Computed values

AuZr2 (space group I4/mmm, No. 139) was studied in DFT (PBE), where its average volume per atom equals 21 A^3/atom. Measurements on it find a volume of 20.52 Å³/atom (diffraction).
CuAuI4 (space group C2/c) was studied in r2SCAN+rVV10, where its average volume per atom equals 33 A^3/atom.
Within r2SCAN+rVV10, GaNaS2 (space group I-42d, No. 122) is found to have an average volume per atom of 22 A^3/atom.
ThCs2Cl6 (space group Fm-3m, No. 225) was studied in DFT (PBE), where its average volume per atom equals 38 A^3/atom. In the lab, ThCs2Cl6 (P-3m1) shows a volume of 33.68 Å³/atom (diffraction).
Within DFT (PBE), WP (space group P-6m2, No. 187) is found to have an average volume per atom of 15 A^3/atom. When WP (Pnma) is measured, the volume is 14.39 Å³/atom (diffraction).
YFeCo2 (space group R-3m) was studied in DFT (r2SCAN), where its average volume per atom equals 15 A^3/atom.
Within DFT (r2SCAN), Mn2Li4Sb3 (space group Imm2, No. 44) is found to have an average volume per atom of 23 A^3/atom.
Within r2SCAN+rVV10, Tl4CsI5 (space group R-3m, No. 166) is found to have an average volume per atom of 39 A^3/atom.
Within DFT (r2SCAN), OsZrB (space group Pnma, No. 62) (without spin polarization) is found to have an average volume per atom of 14 A^3/atom.
Hf2GeO6 (space group C2/c, No. 15) was studied in DFT (r2SCAN), where its average volume per atom equals 11 A^3/atom.
V2HfS4 (space group C2/m, No. 12) (without spin polarization) was studied in DFT (r2SCAN), where its average volume per atom equals 17 A^3/atom.
Within PBE+U, CrVO4 (space group P-421m) is found to have an average volume per atom of 10 A^3/atom. When CrVO4 (Cmcm) is measured, the volume is 11.38 Å³/atom (diffraction).
Ti8ScCl18 (space group P1, No. 1) was studied in r2SCAN+U+rVV10, where its average volume per atom equals 23 A^3/atom.
YCsF4 (space group Fmmm, No. 69) was studied in DFT (r2SCAN), where its average volume per atom equals 18 A^3/atom.
SnMg2 (space group I4/mmm, No. 139) was studied in DFT (PBE), where its average volume per atom equals 24 A^3/atom. In the lab, SnMg2 (Fm-3m) shows a volume of 25.73 Å³/atom (diffraction).
Within DFT (r2SCAN), RuCrBaH6 (space group Cc, No. 9) is found to have an average volume per atom of 12 A^3/atom.
Ti2Mg2Li3B2 (space group P-6m2, No. 187) was studied in DFT (r2SCAN), where its average volume per atom equals 16 A^3/atom.
CdTe (space group Fm-3m) was studied in DFT (PBE), where its average volume per atom equals 37 A^3/atom. Experimentally, CdTe (F-43m) has a volume of 34.01 Å³/atom (diffraction).
Within DFT (r2SCAN), ZrYO2N (space group Pnma, No. 62) is found to have an average volume per atom of 13 A^3/atom.
SnZnPd4Lu2 (space group P4/mmm, No. 123) was studied in DFT (PBE), where its average volume per atom equals 18 A^3/atom.
naumannite (Ag2Se) was studied in r2SCAN+rVV10, where its average volume per atom equals 20 A^3/atom. In experiments on it, the volume is 19.80 Å³/atom (diffraction).
Ba2NdZn6 (space group Imma) was studied in DFT (r2SCAN), where its average volume per atom equals 24 A^3/atom.
Within r2SCAN+rVV10, HgK2Se2 (space group Ibam, No. 72) is found to have an average volume per atom of 32 A^3/atom.
Within r2SCAN+rVV10, AlZn3Pt (space group P213, No. 198) is found to have an average volume per atom of 14 A^3/atom.
RaHfF6 (space group P3m1) was studied in PBE0, where its average volume per atom equals 19 A^3/atom.
TaTlCl6 (space group P312, No. 149) was studied in DFT (PBE), where its average volume per atom equals 42 A^3/atom.
Within DFT (r2SCAN), ZrNb2N4 (space group P4/mmm) is found to have an average volume per atom of 12 A^3/atom.
MnK2O4 (space group Pnma, No. 62) was studied in r2SCAN+U, where its average volume per atom equals 16 A^3/atom. Measurements on it find a volume of 16.65 Å³/atom (diffraction).
Within DFT (r2SCAN), Mg11Y4La5 (space group P4/mmm, No. 123) (without spin polarization) is found to have an average volume per atom of 29 A^3/atom.
CrCu3Ba4O8 (space group P42/mmc, No. 131) was studied in r2SCAN+U, where its average volume per atom equals 15 A^3/atom.
PtBaNaH3 (space group P63/mmc, No. 194) was studied in hybrid DFT (HSE06), where its average volume per atom equals 16 A^3/atom.
Within DFT (PBE), K3Bi4As3 (space group P-3) is found to have an average volume per atom of 42 A^3/atom.